Formula & Space group & Case & Method & Result & experiment \\
\hline
titanium dioxide-B & - & +1.2% uniaxial strain along [001] & Buckingham (force field) & V/N 12.0 A^3/atom & unstrained TiO2 (P42/mnm): volume 10.41 Å³/atom (diffraction) \\
PbGeSSe & R3m & on the lattice of PbSnSSe & HSE & computed lowest direct bandgap 0.981 eV & - \\
orthorhombic BC$_2$N & Pmm2 & -0.75% biaxial strain in the (100) plane & GGA-PBE & unit-cell parameter a 2.541 Å; b lattice parameter 2.547 Å; lattice parameter c 3.617 Å; density ρ 3.464 g/cm3; avg. NN distance r$_{NN}$ 1.548 Å; minimum first-shell distance around C 1.527 Å & - \\
orthorhombic NiPtFe$_2$ & Pmmm & on the lattice of Fe2PtPd & PW91 & net spin moment 1.72 Bohr magnetons per atom & - \\